Crystal & Space group & Case & Theory & Remark & Result & observed \\
\hline
IrCo$_{2}$NiSi$_{8}$ & No. 160 & - & SCAN & doubtful: it includes the strain energy of another functional's geometry & formation enthalpy -0.4 eV atom⁻¹ & - \\
CoPt$_{7}$Si$_{8}$ & No. 6 & - & PET-OMat-S (machine-learned potential) & without LO-TO splitting & ω$_{max}$(Γ) 427 1/cm & - \\
In$_{5}$GaAs$_{6}$ & No. 8 & +3.6% (001) biaxial strain & r²SCAN & - & energy relative to the unstrained structure 25.63 meV/atom; mean in-plane stress σ$_{∥}$ (positive = tensile) 3.976 GPa & - \\
PdAu$_{4}$Cu$_{3}$Sn$_{4}$ & No. 12 & uniaxially strained by -3.6% along [001] & SevenNet-0 (machine-learned potential) & - & atomic volume 19 Å³/atom & - \\
NbPtS4 & P2/m & - & GFN1-xTB (tight binding) & doubtful: it relaxed to a cell whose proportions differ from the given one's by over 8% & atomic volume 16 Å³/atom & - \\
TaMoN$_{2}$ & No. 164 & +0.8% (10$\bar{1}$0) biaxial strain & GGA-PBE & - & DOS within ~0.2 eV of E$_{F}$ 0.413 states/eV per atom; mean magnitude of the group velocity on the Fermi surface 5.934 10⁵ m/s; energy relative to the unstrained structure 2.895 meV/atom; mean in-plane stress σ$_{∥}$ (positive = tensile) 5.362 GPa & - \\
Cu$_{2}$TiWO$_{6}$ & No. 146 & - & PET-OMAD-S (machine-learned potential) & doubtful & elastic tensor component C$_{44}$ 71.42 GPa; isotropic Poisson ratio (VRH) 0.368; longitudinal wave speed c$_{L}$ in a polycrystal 6.439 km s⁻¹; shear sound speed (polycrystalline) 2.941 km s⁻¹; Debye temperature from elastic wave velocities 453.8 K & - \\
BeSbSe$_{3}$ & No. 148 & - & PET-OMAD-S+D3(BJ) (machine-learned potential) & - & formation enthalpy -0.1 eV atom⁻¹ & - \\
ZnGeO$_{2}$ & No. 36 & - & LDA & - & atomic volume 11 Å³/atom & - \\
CdF$_{2}$ (cadmium fluoride) & - & 2D slab, uniaxial ε = +3.2% along the shortest lattice translation & PBE+D3 & without LO-TO splitting & ω$_{max}$(Γ) 305 1/cm & - \\
DyScTe$_{2}$ & No. 166 & - & SCAN & - & DOS within ~0.2 eV of E$_{F}$ 1.082 states/eV per atom; mean magnitude of the group velocity on the Fermi surface 2.505 10⁵ m/s; spin polarisation near the Fermi level -53.37 %; largest local spin magnetic moment μ$_{spin}$ 4.348 μ_B & - \\
Na$_{2}$Pt & No. 194 & - & GGA-PBE & - & lowest zone-center optical phonon frequency (negative if imaginary) -31.52 1/cm & - \\
LiYTe$_{2}$ & No. 160 & - & PET-OMat-S (machine-learned potential) & - & formation enthalpy -1.1 eV atom⁻¹ & - \\
PbRuO$_{3}$ & No. 221 & - & PBE+rVV10L & - & DOS within ~0.2 eV of E$_{F}$ 0.533 states/eV per atom; spin polarisation near the Fermi level -7.92 %; largest local spin magnetic moment μ$_{spin}$ 1.041 μ_B & - \\
FeLa$_{2}$BiO$_{6}$ & No. 148 & - & r2SCAN+rVV10 & - & total magnetic moment per atom 0.5 μ_B/atom & - \\
CdCl$_{2}$ (cadmium chloride) & No. 166 & - & RPBE+D3 & - & atomic volume 26 Å³/atom & volume = 24.94 Å³/atom (diffraction) \\
NbPtSe$_{2}$Te$_{2}$ & No. 6 & - & r2SCAN+D3(BJ) & - & DOS within ~0.2 eV of E$_{F}$ 0.516 states/eV per atom & - \\
SrSnO$_{3}$ (strontium stannate) & No. 74 & -4.5% (001) biaxial strain & PET-OMat-S (machine-learned potential) & without LO-TO splitting & ω$_{max}$(Γ) 763 1/cm & - \\
TlCl & Fm-3m & +2.25% uniaxial strain along [001] & GW (G₀W₀@PBE) & - & calculated min. direct gap 4.001 eV & unstrained TlCl (CsCl structure, Pm-3m): smallest direct gap = 3.41 eV (4.2 K, X6+ to X6-) \\
Cs3BiCl6 & Fm-3m & - & PBE+D3(BJ) & - & atomic volume 42 Å³/atom & Cs3BiCl6 (C2/c): volume = 36.04 Å³/atom (diffraction) \\
BiF$_{3}$ (bismuth trifluoride) & No. 221 & - & PBE0 & - & calculated min. direct gap 4.872 eV & - \\
beta-titanium & - & under 20 GPa pressure & r²SCAN & - & atomic volume 15 Å³/atom & Ti (Im-3m) at ambient pressure: volume = 17.68 Å³/atom (298 K, diffraction) \\
Ba$_{2}$SrTi$_{3}$O$_{9}$ & No. 123 & uniaxially strained by -1% along [001] & GGA-PBE & - & energy relative to the unstrained structure 1.004 meV/atom; uniaxial stress (tension positive) -2.505 GPa & - \\
CsNbF$_{6}$ (cesium hexafluoroniobate) & No. 148 & - & GGA-PBEsol & - & lowest zone-center optical phonon frequency (negative if imaginary) 37.28 1/cm; average ε$_{∞}$ 2.229; directionally averaged long-wavelength refractive index 1.493; extraordinary minus ordinary refractive index 0.022 & - \\
YInAlN3 & P21 & - & LDA (VWN) & doubtful & hole effective mass m$_{h}$* harmonically averaged over directions 1.901 mₑ & - \\
TiSiC$_{2}$ & No. 186 & under 5 GPa pressure & HSEsol & - & calculated band gap E$_{g}$ 1.6 eV & - \\
Na3AsSe4 & P-421c & +2.25% biaxial strain in the (001) plane & GGA-PBEsol & - & hole effective mass m$_{h}$* harmonically averaged over directions 0.739 mₑ; energy relative to the unstrained structure 2.380 meV/atom; mean in-plane stress σ$_{∥}$ (positive = tensile) 0.898 GPa & - \\
CaHfNi$_{2}$C$_{2}$ & No. 115 & -1% (001) biaxial strain & r²SCAN & - & DOS within ~0.2 eV of E$_{F}$ 0.397 states/eV per atom & - \\
LiPbV2F9 & C2/c & - & PBE+U & - & largest local spin magnetic moment μ$_{spin}$ 1.900 μ_B & - \\
CuCrTe$_{2}$ & No. 164 & - & vdW-DF-cx & - & atomic volume 21 Å³/atom & - \\
CuMnSe$_{2}$ & No. 166 & - & LAK & - & DOS within ~0.2 eV of E$_{F}$ 0.270 states/eV per atom; mean magnitude of the group velocity on the Fermi surface 6.705 10⁵ m/s; spin polarisation near the Fermi level 98.68 %; largest local spin magnetic moment μ$_{spin}$ 4.203 μ_B & - \\
LiNa$_{2}$CuTe$_{2}$ & No. 187 & - & GGA-PBEsol & doubtful & hole effective mass m$_{h}$* harmonically averaged over directions 0.173 mₑ & - \\